According to DFT (LDA), RuPtGa2 (space group P4/mmm) has a formation energy per atom of -0.52 eV atom⁻¹.

In experiments on CaMoO4 (I41/a), the formation enthalpy is -1546 kJ/mol (298 K, Kubaschewski's thermochemical tables). According to DFT (r2SCAN), CaMoO4 (space group P4/nbm) has a formation energy per atom of -2.71 eV atom⁻¹.

According to PET-OMat-S (machine-learned potential), CdPd5 (space group Cmmm) has a formation energy per atom of -0.18 eV atom⁻¹.

At the SCAN+rVV10 level, BaF6Sn (space group Cmme) shows a formation energy per atom of -3.32 eV atom⁻¹.